At the r2SCAN+rVV10 level, HfZrSeS5 (No. 6) shows a magnetic moment of 0.0 μ_B/atom.
At the r2SCAN level, Sr5FeMo4O15 (No. 12) shows a volume of 12 A^3/atom.
According to r2SCAN+rVV10, SiP2O7 (P63/m) has a G of 75 GPa and a modulus of elasticity in tension of 178 GPa.
According to r2SCAN, the (21-31) surface of BaAu5 (P6/mmm) has a workfunction of 3.9 eV.
As measured, Ag2CdSiS4 (Pmn21) has a band gap of 2.56 eV (powder, diffuse reflectance). According to GW (G0W0 from r2SCAN), wurtz-stannite Ag2CdSiS4 has a calculated energy band gap of 2.4 eV.
At the r2SCAN level, Sr2Zn3Si (No. 44) shows a magnetic moment of 0.0 μ_B/atom.
According to r2SCAN, the TiV5 (31-1) surface (No. 12) has a surface energy σ of 2.5 J/m2.
According to HSE06, Gd4SnSe3 (R-3m) (remark: the magnetic order is undecided) has a largest site-resolved magnetic moment of 7.16 μB, a saturation magnetization of 1.60 T and an E(lowest non-FM order) − E(FM) of 11 meV per magnetic atom.
At the an independent-particle absorption spectrum with spin-orbit coupling (r2SCAN, with HSE06's shift) level, bismuth indate (No. 33) (gap: HSE06, wavelength: 589, thickness: 500) shows a calculated energy of the absorption threshold above the fundamental gap, including spin–orbit interaction of 0.09 eV, a refractive index n at 589 nm (with SOC) of 2.42 and a birefringence at 589 nm with SOC of 0.096.
At the anisotropic Eliashberg theory in r2SCAN level, TiTa2C3 (No. 164) shows a superconducting transition temperature from anisotropic Eliashberg theory with the r2SCAN functional of 6.5 K.
At the r2SCAN level, DyAl3 (P63/mmc) (remark: 4f moments left out) shows a magnetic moment of 0.0 μ_B/atom.
At the HSE06 level, Dy3NiGaSe7 (No. 173) (remark: 4f levels left out) shows a calculated energy band gap of 2.2 eV.
At the HSE06, with r2SCAN's spin-orbit correction level, InGaTeS2 (Cmc21) shows a calculated energy gap of the cell's light-absorbing material of 1.90 eV.
At the HSE06 level, Cu2BeSiS4 (I-42m) shows a calculated smallest valence-to-conduction band separation at the same k-point of 2.85 eV.
In the lab, GaP (P63mc) shows a band gap of 2.19 eV (nanostructure, film, 10 K, photoluminescence excitation). According to HSE06, wurtzite GaP (P63mc) has a calculated smallest valence-to-conduction band separation at the same k-point of 2.17 eV and a calculated band gap with SOC of 2.13 eV.
According to HSE06, CaY2Se2S2 (No. 10) has a calculated smallest valence-to-conduction band separation at the same k-point of 2.39 eV.
At the r2SCAN+rVV10 level, Mg2BiN (No. 166) shows a magnetic moment of 0.0 μ_B/atom.
At the r2SCAN level, SrSc2O (No. 166) shows a G of 23 GPa and a modulus of elasticity in tension of 61 GPa.
At the PBEsol+DMFT at 600 K with a fixed double counting, paramagnetic level, Y5Ni2As (No. 140) shows a calculated paramagnetic-phase band gap from dynamical mean-field theory of 0.0 eV, an effective mass enhancement from dynamical mean-field theory of 1.05, a Sommerfeld constant per formula unit calculated within DMFT of 18.7 mJ/(mol K²), a maximum instantaneous local moment along a single axis (DMFT) of 1.03 μB and a maximum persistent local moment μ_loc (one Cartesian component, paramagnetic DMFT) of 0.04 μB.
According to r2SCAN+DMFT at 600 K with a fixed double counting, Mn3FeGe2 (Amm2) (double counting: fixed, bands: r2scan, kelvin: 600) has a percentage of magnetic-ion-derived states at the poorer edge of the DMFT gap Eg, reported as 0 if Eg is zero or set by a wide band of 0.00 %.
According to r2SCAN+rVV10, BaCu2Te2 (No. 62) has a volume of 25 A^3/atom.
At the HSE06 level, MgHgCd2S4 (I-42m) shows a calculated smallest valence-to-conduction band separation at the same k-point of 2.21 eV and a calculated band gap with SOC of 2.20 eV.
According to r2SCAN+DMFT at 600 K with a fixed double counting, NdFe2Ge2 (I4/mmm) (remark: 4f levels left out; 4f moments left out) has a percentage of magnetic-ion-derived states at the poorer edge of the DMFT gap Eg, reported as 0 if Eg is zero or set by a wide band of 0.00 % and a site-averaged persistent magnetic moment μ_Fe in DMFT of 1.46 μB.
At the r2SCAN level, Lu2IrGe2 (No. 12) shows a theoretical density of 11.69 g/cc, a formation energy with respect to competing phases of -6 meV atom⁻¹, a cohesive energy Ec of 5.68 eV per atom and an electronic density of states at the Fermi level N(EF) of 0.36 per eV per atom.
At the r2SCAN level, Co2AlO4 (Imma) shows a ΔEf of -2.1 eV per atom.
At the r2SCAN level, Ba4OF6 (No. 111) shows a volume of 21 A^3/atom.
According to r2SCAN, V8Ga4CN3 (No. 164) has a theoretical density of 6.61 g/cc, a formation energy with respect to competing phases of 8 meV atom⁻¹, a cohesive energy Ec of 5.21 eV per atom and an electronic density of states at the Fermi level N(EF) of 0.68 per eV per atom.
According to r2SCANh, Bi2Fe4O9 (Pbam) has a ΔEf of -1.6 eV per atom.
At the AFQMC on the volume (with the RPA's size correction) level, K2NaYF6 (No. 225) shows an AFQMC equilibrium volume of 16.59 A^3/atom and an auxiliary-field quantum Monte Carlo correction to the volume of -0.2 %.
At the r2SCAN level, BaSrYWO6 (No. 2) shows a theoretical density of 6.84 g/cc, a formation energy with respect to competing phases of 58 meV atom⁻¹ and a cohesive energy Ec of 6.40 eV per atom.
At the r2SCAN+U level, MgCdFe4O8 (F-43m) shows a magnetic moment of 0.0 μ_B/atom.
According to r2SCAN, the (100) surface of CsLi2(OH)3 (P21/m) has a surface energy σ of 0.2 J/m2.